First-principles data

Zr2Se3S3, sheet
functional: r2SCANh
calculated band gap: 1.3 eV

Nb2O5 in Pmmn
functional: PBE
calculated band gap: 2.3 eV
observed: Nb2O5 (phase not stated): band gap = 3.4 eV (approximate)

SiZr5N6 in C2/m
functional: PBE
calculated band gap: 0.0 eV

K4HgCS in R3m
functional: HSE06
calculated band gap: 0.8 eV

In2GaAlS6 in Cm
functional: PBE+D3
calculated band gap: 1.2 eV

Hg3Cd3STe5 in Pmmm, 3 GPa
functional: r²SCAN
calculated band gap: 0.0 eV

CuMnP in P4/nmm, uniaxial ε_[100] = +2.4%, ε_⊥ = 0
functional: PBE
calculated band gap: 0.0 eV

Ga5P2As3 in I-4m2, +0.5% uniaxial strain along [100]
functional: revTPSS
calculated band gap: 0.8 eV
observed: unstrained GaAs0.6P0.4 (alloy, F-43m): band gap = 1.91 eV (300 K)

h-BN, ε_[11-20] = -1%, uniaxial
functional: HSE06@PBE
calculated band gap: 4.9 eV
observed: unstrained BN (hexagonal, P63/mmc): band gap = 6.4 eV (approximate)

Sr2ZrHfO6 in P4mm
functional: HSE06@PBE
calculated band gap: 5.4 eV

Sn7Ge3Si2 in P3m1, -1.6% uniaxial strain along [1-100]
functional: HSE03
remark: doubtful: the step to a band edge, which was taken from another method's bands, may not hold here
calculated band gap: 0.0 eV

WMoS4, sheet, +1% in-plane biaxial strain
functional: GFN1-xTB (tight binding)
calculated band gap: 1.4 eV

InGaO3 in R-3
functional: PBEsol
calculated band gap: 1.4 eV
observed: InGaO3 (β-Ga2O3 type, C2/m): band gap = 3.3 eV (approximate)

BaIrAgIn2 in I4mm, ε_[110] = +1%, uniaxial
functional: r²SCAN
calculated band gap: 0.0 eV

In6GaAlN8 in P3m1, -4.5% uniaxial strain along [0001]
functional: HSE06@PBE
calculated band gap: 1.4 eV

Te3SeO12 in P4/m, at 10 GPa
functional: r²SCAN
calculated band gap: 0.6 eV

Cs2AgScCl6 in P-3m1
functional: HSE06
calculated band gap: 4.4 eV

Sr2ZrPbO6 in P4mm
functional: GW (G₀W₀@PBEsol)
calculated band gap: 1.6 eV

ReO3-type AlF3, uniaxial ε_[001] = +3%, ε_⊥ = 0
functional: PBE
calculated band gap: 7.3 eV
observed: unstrained AlF3 (R-3c): band gap = 11.0 eV (approximate value)

PbSe, sheet, at the lattice parameters of SnSe
functional: PBE
remark: doubtful: a control may not isolate what it is meant to, or may not be quite as described
calculated band gap: 1.0 eV

GaSe, sheet
functional: HSE06@PBE
calculated band gap: 3.0 eV

Si2AsP, sheet, -1% in-plane biaxial strain
functional: HSE06@PBE
calculated band gap: 2.5 eV

high quartz (SiO2), (10-10)-plane biaxial strain: -1%
functional: HSE06@PBE
calculated band gap: 7.6 eV
observed: unstrained SiO2 (α-quartz, P3121): band gap = 8.9 eV

GeTi3O8 in P2/m
functional: GW (G₀W₀@PBE)
calculated band gap: 3.1 eV

Fe2PtNi2 in Cm
functional: PBEsol
calculated band gap: 0.0 eV

TaMo5 in Cmmm, (001) biaxial strain, ε_∥ = +2%, ε_⊥ = 0
functional: vdW-DF-cx
calculated band gap: 0.0 eV

Cd3SeTe2 in P3m1
functional: PBE+D3
calculated band gap: 0.3 eV

GaAlN2 in P3m1
functional: HSE06@PBE
calculated band gap: 4.0 eV

InAlP2 in P-4m2, uniaxial ε_[001] = +1%, ε_⊥ = 0
functional: PBE0@PBE
calculated band gap: 2.9 eV
observed: In0.5Al0.5P (zincblende random alloy, F-43m): smallest direct gap = 2.6 eV (film, low-temperature optical absorption)

In2Al2N3As in Cm, ε_[010] = +1.2%, uniaxial
functional: PBE
calculated band gap: 0.0 eV

2H-SiC
functional: MS2
calculated band gap: 2.6 eV
observed: band gap = 3.2 eV (2H)

ScTaO4 in P-4m2
functional: GW (G₀W₀@PBE)
calculated band gap: 4.0 eV